Simulation summary

Ag2CrF5 (C2/c) by PBE+U => mean atomic volume 15 A^3/atom
bismuth tantalate (I41/amd), under uniaxial strain of -2% in the [001] direction by PET-OMAD-S+D3(BJ) (machine-learned potential) => mean atomic volume 15 A^3/atom; vs measured: unstrained BiTaO4 (Pnna): volume 13.72 Å³/atom (diffraction)